* HfZr2TaN4 in P3m1: DFT-PBE lattice constant a 3.120 Å, c lattice constant 22.07 Å, D$_{calc}$ 10.67 g cm⁻³, mean nearest-neighbour distance 2.249 Å, shortest N–neighbor distance in the first coordination shell 2.225 Å, longest N–neighbour distance in the first coordination sphere 2.330 Å
* Al$_{3}$BN$_{4}$ in Cm, #8: SCAN calculated E$_{g}$ (direct) 4.311 eV
* O$_{2}$PbSeTi in P4/mmm, #123: MACE-MPA-0+D3(BJ) (machine-learned potential) formation energy per atom -1.73 eV per atom
* CoPt3Si8 in R-3m: DFT (LDA) N(E) within ~0.4 eV of E$_{F}$ 0.195 states/eV per atom
* HfMoS$_{4}$ in Cm, #8: PBE+D3(BJ) N(E) within ~0.2 eV of E$_{F}$ 0.516 states/eV per atom
* TaGaP in P-62m: DFT-PBE (remark: doubtful: it includes the strain energy of another functional's geometry) formation energy per atom -0.18 eV per atom
* AgPt in Pm$\bar{3}$m, #221: DFT-PBEsol atomic volume 15.8 Å^3/atom
* M'-O$_{4}$TaY in P2/c, #13, initial structure: P2/c: DFT-PBEsol lattice constant a 5.105 Å, b-axis length 5.422 Å, c lattice constant 5.287 Å, D$_{calc}$ 7.630 g cm⁻³, mean nearest-neighbour distance 1.978 Å, lattice parameter β (conventional cell) 96.73 °; vs lab value: a = 5.109, c = 5.296 Å (powder, synchrotron X-ray diffraction, on the paper's own axes); O4TaY (M' monoclinic, P2/c): density = 7.55 g/cm³ (lightly doped phosphor)
* AuO$_{2}$ in Cmcm, #63, -1.5% (001) biaxial strain: DFT (LDA) (remark: doubtful: it relaxed to a cell whose proportions differ from the given one's by over 8%) strain energy per atom 4.961 meV per atom, ⟨σ$_{∥}$⟩ (tension positive) -4.667 GPa
* Br$_{2}$Cl$_{2}$Nb in Cm, #8, P = 3 GPa: optB88-vdW calculated E$_{g}$ (direct) 0.834 eV
* GdScO3 in Pnma, -1.5% biaxial strain in the (001) plane, other dimensions held: rigid-ion Morse (force field) strain energy per atom 7.078 meV per atom, ⟨σ$_{∥}$⟩ (tension positive) -6.197 GPa
* RuCo2Si6 in P-3m1: DFT (r2SCAN) lattice constant a 3.770 Å, c lattice constant 9.692 Å, D$_{calc}$ 5.394 g cm⁻³, mean nearest-neighbour distance 2.286 Å